When Al3VO4Cl4 [Fmm2] (on the lattice of Sc3VO4Cl4) is calculated with rVV10, the maximum local spin moment is 1.639 μB. When CoSnF6 [R-3] is calculated with HSE06, the maximum local spin moment is 2.791 μB. When CuGeF₆ [P1̄] (-1.5% biaxial strain in the (001) plane) is calculated with LDA, the maximum local spin moment is 0.738 μB. Experimentally, RuLa2LiO6 (P21/c) has an ordered moment of 2.2 μB (powder, for Ru, neutron diffraction). We ran BLYP on double perovskite RuLa₂LiO₆ (remark: not the ground state) and found that its maximum local spin moment is 1.773 μB.